According to DFT (PBE), neutral antisite sulfur on the tungsten sublattice (S_W) (site 1 of 3) in orthorhombic W₃MoS₈ (#25) (calculated in a cell of 24 atoms) has a theoretical widest gap near the Fermi level of 0.327 eV and a theoretical gap between filled and empty levels of 0.167 eV. In the lab, Mo0.25W0.75S2 (alloy, P63/mmc) shows an optical gap of 1.9 eV (1 layer, reflectance contrast at room temperature). According to PBE+D4, a wurtzite indium phosphide(112̄0) slab (#186) (8.3-Å-thick slab) has an electron affinity of 3.89 eV. When InP (zincblende, F-43m) is measured, the electron affinity is 4.5 eV (298 K). At the PET-OMAD-S (machine-learned potential) level, a neutral titanium vacancy defect (Vac_Ti) in tetragonal Zr₂TiN₃ (#139) (supercell size: 30 atoms, reference: pure elements) shows a defect formation energy of 2.83 eV. According to PBE+D3, a rock salt lithium chloride(001) slab (12.9-Å-thick slab) has a theoretical smallest direct gap of 6.405 eV. Experiment gives bulk LiCl (Fm-3m) a band gap of 9.4 eV.